Calculated properties

mBEEF gives PtPd<sub>2</sub>Al (space group I4/mcm) a calculated band gap of 0.00 eV.

PBEsol gives HfVO<sub>4</sub>(100) surface (space group C2/m) (thickness t = 12.1 Å) a calculated band gap of 0.20 eV.

HSE03 predicts that Ag2ZnGeS4 (space group Pmn21) has a calculated band gap of 1.70 eV. In the lab, Ag2ZnGeS4 (phase not stated) shows a band gap of 2.5 eV (powder).

r2SCAN predicts that the (11-20) surface of BaMgAu2 (space group R-3m) (14.1 Å film) has a calculated band gap of 0.00 eV.

r2SCAN predicts that alpha-quartz SiO<sub>2</sub>(0001) surface (space group P3<sub>2</sub>21) (thickness t = 7.3 Å) has a calculated band gap of 4.32 eV. Experiment gives bulk SiO2 (quartz, P3121) a band gap of 9.0 eV (approximate).

HSE06 predicts that the (10-10) surface of Sc6RuGe2 (space group P-62m) (6.2 Å film) has a calculated band gap of 0.00 eV.

PBEsol gives TaRh2 (space group Cmcm) a calculated band gap of 0.00 eV.

HSE03 predicts that a (100) surface slab of Pt<sub>5</sub>Ag<sub>6</sub> (roughly 9 Å in thickness, a {211} face of the cubic parent, outermost platinum substituted with gold) has a calculated band gap of 0.00 eV.

PBEsol gives TiAg<sub>2</sub>(10-11) surface (space group P6/mmm) (thickness t = 11.1 Å) a calculated band gap of 0.00 eV.

HSE06 gives Ti<sub>3</sub>W<sub>3</sub>Al<sub>2</sub> (space group R32) a calculated band gap of 0.00 eV.

r2SCAN predicts that Ti<sub>12</sub>C<sub>3</sub>ON<sub>2</sub> (space group Cmm2) has a calculated band gap of 0.00 eV.

HSE06 predicts that Cs<sub>4</sub>RuO<sub>4</sub> (space group I4/m) (remark: not the ground state) has a calculated band gap of 1.98 eV.

HSE06 gives Tl2HgBr4 (space group C2/m) a calculated band gap of 2.91 eV.

rVV10 gives a sheet of TiTe2 (space group P63mc) (1 layer) a calculated band gap of 0.00 eV. As measured, bulk TiTe2 (P-3m1) has a band gap of 0 eV (metallic, no gap).

r2SCAN predicts that PtAu<sub>4</sub>Ag<sub>4</sub>(001) surface (space group I4/mmm) (thickness t = 6.2 Å) has a calculated band gap of 0.00 eV.

HISS gives Ag<sub>4</sub>In<sub>5</sub> (space group C2/m) a calculated band gap of 0.00 eV.

HSE06 predicts that Co<sub>2</sub>Ni<sub>3</sub>(110) surface (space group I4/mmm) (thickness t = 3.4 Å) has a calculated band gap of 0.00 eV.

r2SCAN gives BaHfSe<sub>3</sub> (space group P-1) a calculated band gap of 0.47 eV.

optPBE-vdW predicts that PtPdTe<sub>2</sub>Se<sub>2</sub> (space group Pc) has a calculated band gap of 0.00 eV.

HISS gives Fe<sub>2</sub>Pt<sub>5</sub>Ni<sub>3</sub> (space group P4/mmm) a calculated band gap of 0.00 eV.

HSE06 gives a (0001) surface slab of Co<sub>2</sub>Si<sub>3</sub> (~9 Å thick, outermost Si replaced by Al) a calculated band gap of 0.00 eV.

PBEsol predicts that Hf<sub>2</sub>MoPtSi<sub>2</sub>(110) surface (space group Pmn2<sub>1</sub>) (thickness t = 9.7 Å) has a calculated band gap of 0.00 eV.

r2SCAN gives Y<sub>3</sub>LuS<sub>4</sub>Te<sub>2</sub> (space group C2) a calculated band gap of 2.18 eV.

HSE06+D3 gives Hf<sub>2</sub>SnSe<sub>5</sub>Te (space group Cm) a calculated band gap of 0.44 eV.

HISS predicts that Mn<sub>5</sub>FeCo<sub>6</sub>(010) surface (space group Cmmm) (thickness t = 17.9 Å) has a calculated band gap of 0.00 eV.

HSE06 gives Cs<sub>2</sub>CdGeTe<sub>4</sub>(100) surface (space group I-42m) (thickness t = 4.5 Å) a calculated band gap of 2.20 eV.

r2SCAN gives Co<sub>2</sub>NiAl (space group R3m) a calculated band gap of 0.00 eV.

HISS gives a (010) film of Co2Pt2NiAl (about 7 Å thick (on the ordered crystal's own axes)) a calculated band gap of 0.00 eV.

HSE06 gives Ta<sub>2</sub>W(110) surface (space group Cmcm) (thickness t = 9.4 Å) a calculated band gap of 0.00 eV.

HSE06 predicts that Sr<sub>5</sub>TeSe<sub>4</sub> (space group I4/mmm) has a calculated band gap of 2.75 eV.

HSE12s gives the (11-20) surface of NiAs-type MgTe (space group P63/mmc) (6.3 Å film) a calculated band gap of 1.56 eV. Experimentally, bulk MgTe (zincblende, F-43m) has a band gap of 3.4 eV (direct, low temperature).

HSE06 predicts that Sn<sub>2</sub>GeSi(010) surface (space group Pm) (14.8-Å-thick slab passivated with hydrogen) has a calculated band gap of 1.14 eV.